With DFT (r2SCAN), we obtain for PbHfF₆ (Cmme) a net moment of 0.00 μB/atom.
Calculations on TlZnF₃ (Pm-3m) (gap: HSE06, wavelength: 589, thickness: 500) with an independent-particle absorption spectrum (r²SCAN, shifted to HSE06's gap) yield a calculated height of the onset of absorption above the band gap of 0.16 eV, a refractive index at 589 nm of 1.86 and a birefringence at 589 nm of 0.000.
Calculations on aluminum antimonate (Cmmm) with optB86b-vdW yield a volume of 10.4 Å³/atom.
Calculations on actinium oxychloride (P4/nmm) with DFT (r2SCAN) yield a volume of 21.6 Å³/atom. When it is measured, the volume is 21.31 Å³/atom (diffraction).
Calculations on the (0001) facet of Ru (25 °C, 100 Pa) with our DFT code (PBE) (remark: counted from water less hydrogen) yield an energy of adsorbed O of -0.29 eV.
Calculations on Ba₃NiPdCu (Cmc2₁) with the learned potential PET-OMATPES, at its own relaxed structure and not DFT's yield a volume in a learned potential, at its own relaxed structure of 30.45 Å³ per atom, a formation energy in a learned potential, at its own relaxed structures of -0.229 eV per atom and an energy above rivals in a learned potential, at its own relaxed structures of 58 meV per atom.
Calculations on the H₃CO–Si–CH₂–Si–NH₂ surface dimer under −1% strain with DFT (PBE) yield a strain and crowding energy of 0.69 eV per dimer and an ionisation energy of 3.41 eV.
Calculations on HgCd2F6 (I4/mmm) with r²SCAN+rVV10 yield a calculated band gap of 2.61 eV.
With r²SCAN+rVV10, we obtain for a (10-11)-oriented surface of LiYSi (P-62m) a surface energy of 1.41 J/m2.
Calculations on CdPt₃O₆ (Cmmm) with DFT (r2SCAN) yield a density of 11.23 g/cm³, an energy above competing phases of -60 meV/atom and a cohesive energy of 4.35 eV/atom.
With DFT (r2SCAN), we obtain for LaAuTe (Pnma) an energy of formation of -1.33 eV/atom.
With VASP (PBEsol with hybrid band edges), we obtain for Be-doped BAs (10^18.8 cm⁻³) grown at 900 °C with an anion share of 1 a log10 of the holes per cm³ of 18.80 and a supersaturation of -0.199 eV.
With optB86b-vdW, we obtain for ZrTeSe (P3m1) a density of 5.86 g/cm³, an energy above competing phases of 10 meV/atom and a states at Fermi level of 0.27 per eV per atom.
With DFT (PBE), we obtain for La2Tl (P63/mmc) an energy of formation of -0.29 eV/atom.
Calculations on ScZrNi₂Sn₂ (P-4m2) with DFT (r2SCAN) yield an energy of formation of -0.69 eV/atom.
Calculations on BaPbTe2 (R-3m) with r²SCAN+rVV10 yield an energy of formation of -1.27 eV/atom.
With DFT (r2SCAN), we obtain for Na₂ThF₆ (P321) a density of 5.56 g/cm³, an energy above competing phases of -33 meV/atom and a cohesive energy of 5.31 eV/atom.
Calculations on Ra(OH)2 (C2) with r²SCAN+rVV10 yield a net moment of 0.00 μB/atom.
Calculations on InSbO4 (I41md) with DFT (r2SCAN) yield an energy of formation of -1.68 eV/atom.
With DFT (r2SCAN), we obtain for a (0001)-oriented surface of TbAlCH (R-3m) a work function of 3.23 eV.
Calculations on Cs₃TlV₂O₆F₂ (P-3m1) with BEEF-vdW yield a volume of 23.6 Å³/atom.
Calculations on Al on 1-plane Si on GaP(110) with DFT (PBEsol) yield a work of separation of 2.39 J/m².
Calculations on LiY2Rh3 (R-3m) with DFT (r2SCAN) yield a volume of 17.3 Å³/atom.
Calculations on EuPd₂PtP (P4/nmm) with DFT (r2SCAN) yield a net moment of 1.33 μB/atom.